Calculated properties

* orthorhombic cadmium hafnate (CdHfO3) [Pnma]: DD-r2SCANH with spin-orbit coupling calculated band gap 4.87 eV
* tetragonal Hf2In [I4/mcm]: r2SCAN+rVV10 calculated band gap 0.00 eV
* orthorhombic KY2AgS4 [Cmcm]: HSE06 calculated band gap 2.21 eV
* tetragonal MgCd8Zn23Te32 [P-42m]: r2SCAN+rVV10 calculated band gap 1.60 eV
* Mg2Ag5Ga3 [P4/mmm]: r2SCAN calculated band gap 0.00 eV
* YAB (YAl3(BO3)4) [R32]: DD-RSH-CAM with spin-orbit coupling calculated band gap 9.64 eV; vs experiment: optical gap = 7.29 eV (vacuum-ultraviolet transmission cutoff)
* tetragonal HfTe4 [P4/mcc]: HSE06 with spin-orbit coupling calculated band gap 0.00 eV
* orthorhombic Rh16W7SeO48 [Fmmm]: HSE06 calculated band gap 0.96 eV
* AgBi5Nb4O18 [Cm]: HSE06 calculated band gap 3.61 eV
* monoclinic ordered Ta0.5Nb0.5O2 [P21]: HSEsol calculated band gap 1.04 eV
* BaSiP2 [I-42d]: HSE06 calculated band gap 1.51 eV
* rhombohedral Er2SnI2 [R-3m]: HSE06+D3 (remark: 4f levels left out) calculated band gap 0.21 eV